1. magnesium orthogermanate (Mg2GeO4) (space group P-3m1): optB86b-vdW electron band mass 0.38 m0
2. SnGe3S4 (space group Pm): LAK direction-averaged hole mass mh (harmonic mean) 0.493 m0
3. Zr2Mn3Si4 (space group Cmce): DFT (PBE) average volume per atom 14.2 Å^3/atom
4. Ta3WS8 (space group Imm2): PBE+D3(BJ) E_f -1.11 eV per atom
5. Ge7Si5 (space group Cm), -3.6% biaxial strain in the (001) plane, other dimensions held: GFN1-xTB (tight binding) theoretical VBM–CBM gap 0.00 eV
6. TiPtS4 (space group P2/m), on the lattice of CrPtS4: DFT (PBE) (remark: doubtful) mean density of states in a window of roughly ±0.2 eV centred on EF 0.190 states/eV per atom
7. InAl5N6 (space group P3m1), +5.4% shear strain between [1-100] and [11-20]: DFT (PBEsol) mean distance to the closest neighbouring atom 1.906 angstrom, shortest Al–X distance (X in the first shell) 1.876 angstrom, maximum distance from Al to its first-shell neighbors 1.936 angstrom
8. CuPt-ordered In0.5Ga0.5Sb (space group R3m), -2.4% biaxial strain in the (0001) plane, other dimensions held: PBE+D3(BJ) frequency of the lowest Γ-point optical mode (negative values denote imaginary frequencies) 48.92 1/cm
9. MgZnO2 (space group Pmn21), +3% uniaxial strain along [001]: HSE06 hybrid DFT theoretical VBM–CBM gap 3.35 eV; vs expt.: MgZnO2 (alloy, P63mc): band gap = 4.5 eV (film)
10. lanthanum disilicide (LaSi2) (space group P6/mmm), on the lattice of LaGa2: DFT (PBEsol) mean density of states in a window of roughly ±0.2 eV centred on EF 0.732 states/eV per atom, Fermi-surface average of vF 5.750 10⁵ m/s
11. BiSb3Te6 (space group R3m): PBE+D3(BJ) volumetric mass density 6.956 g/cm^3, mean distance to the closest neighbouring atom 3.049 angstrom, cell parameter a 4.302 angstrom, c 59.87 angstrom, average first-shell bond length around the Te site 3.098 angstrom
12. BaZnAsF (space group P4/nmm): vdW-DF-cx E_f -2.05 eV per atom
13. Sn4S2SeTe (space group Pm), -0.5% biaxial strain in the (100) plane: PBE0@PBE theoretical lowest direct bandgap 1.841 eV
14. NaLaZr2O6 (space group Pmm2), at 9 GPa: SevenNet-0 (machine-learned potential) average volume per atom 13.7 Å^3/atom
15. cobalt monotelluride (CoTe) (space group P63/mmc): DFT (PBE) average volume per atom 17.4 Å^3/atom
16. AgAl (space group R-3m): DFT (PBEsol) (remark: doubtful) Fermi-surface average of vF 9.200 10⁵ m/s
17. CdZn5SeTe5 (space group P3m1): SevenNet-l3i5 (machine-learned potential) average volume per atom 29.7 Å^3/atom
18. LaScAl2O6 (space group R32): r2SCAN meta-GGA direction-averaged hole mass mh (harmonic mean) 1.030 m0
19. PtPdSi2 (space group P21/m), -3% biaxial strain in the (010) plane, other dimensions held: DFT (PBEsol) frequency of the lowest Γ-point optical mode (negative values denote imaginary frequencies) 76.45 1/cm
20. CaCo2CO (space group Fmmm), at 8 GPa: DFT (PBE) mean density of states in a window of roughly ±0.2 eV centred on EF 0.493 states/eV per atom
21. ordered CuIn0.5Al1.5 (space group Fmm2): DFT (PBEsol) cell parameter a 4.958 angstrom, length of lattice vector b 8.762 angstrom, c 8.661 angstrom, volumetric mass density 5.699 g/cm^3, mean distance to the closest neighbouring atom 2.564 angstrom
22. ScFeRh (space group Imma), -3% biaxial strain in the (001) plane: DFT (PBE) net spin moment 0.64 Bohr magnetons per atom
23. PbSnS3 (space group Pnma): HSE06@PBE theoretical lowest direct bandgap 1.782 eV; vs expt.: band gap = 1.05 eV (orthorhombic)
24. SrGa2Se4 (space group Cccm): HSE06@PBE theoretical VBM–CBM gap 2.73 eV
25. Ag3Au3Sn2 (space group P-6m2), on the lattice of Ag3Cu3Sn2: DFT (PBEsol) mean density of states in a window of roughly ±0.2 eV centred on EF 0.232 states/eV per atom
26. WIr3O8 (space group C2/m), -1.5% biaxial strain in the (100) plane: PET-MAD-S 1.6 (machine-learned potential) average volume per atom 10.8 Å^3/atom
27. zinc blende ZnS (space group F-43m), +2% biaxial strain in the (001) plane, other dimensions held: DFT-LDA mean distance to the closest neighbouring atom 2.328 angstrom, shortest S–X distance (X in the first shell) 2.328 angstrom, maximum distance from S to its first-shell neighbors 2.328 angstrom
28. MgZnSc4Se8 (space group F-43m), -3% biaxial strain in the (001) plane, other dimensions held: DFT-LDA theoretical lowest direct bandgap 0.202 eV
29. VNbO4 (space group P21), spins ferromagnetic: AM05 (remark: doubtful) mean density of states in a window of roughly ±0.4 eV centred on EF 0.465 states/eV per atom, spin polarisation near the Fermi level 68.41 %, largest local magnetic moment (spin contribution) 1.548 μ_B
30. ε-titanium(II) hydride (space group I4/mmm): DFT (PBEsol) volumetric mass density 3.968 g/cm^3, mean distance to the closest neighbouring atom 1.895 angstrom, cell parameter a 3.178 angstrom, c 4.133 angstrom, mean distance between the titanium site and the 8 closest atoms 1.895 angstrom; vs expt.: density = 3.91 g/cm³ (face-centred tetragonal), a = 4.44 Å (ε, face-centred tetragonal, face-centred tetragonal cell, cathodically formed hydride layer)
31. TiAlSc2O6 (space group R32): SCAN (remark: doubtful: it includes the strain energy of another functional's geometry) E_f -3.36 eV per atom
32. rock-salt InN (space group Fm-3m), +1.5% uniaxial strain along [001], other dimensions held: GFN1-xTB (tight binding) frequency of the lowest Γ-point optical mode (negative values denote imaginary frequencies) 221.1 1/cm